Computed values

We ran HSE06 on ScIn2AlN4 (R3m) (biaxially strained by +2% in the (0001) plane, cell otherwise fixed) and found that its computed band gap is 2.52 eV.

We ran r²SCAN on Hg2SnSiAs4 (I-4) and found that its volume is 26.2 Å³ per atom.

We ran r²SCAN on α-Ge3N4 (uniaxial strain ε = +2.4% along [11-20]) and found that its wavenumber of the lowest-lying optical phonon at the Brillouin zone centre (negative if imaginary) is 118.0 1/cm, its one-third of the trace of the high-frequency dielectric tensor is 4.834 and its long-wavelength refractive index n∞ averaged over polarisation directions is 2.199. As measured, unstrained Ge3N4 (Fd-3m) has a refractive index of 2.4 (Brillouin scattering combined with laser ultrasonics).

When TiBC (P6_3/mmc) is calculated with r²SCAN, the E_form is -0.58 eV/atom.